Computed values

## AlIn3As4 (#215)
DFT-r2SCAN results
calculated smallest valence-to-conduction band gap at the same k-point: 0.695 eV

## monoclinic HfO2 (P21/c)
PBE0@PBE results
calculated smallest valence-to-conduction band gap at the same k-point: 6.705 eV
expt.: smallest direct gap 5.61 eV (monoclinic, powder, 300 K, diffuse reflectance)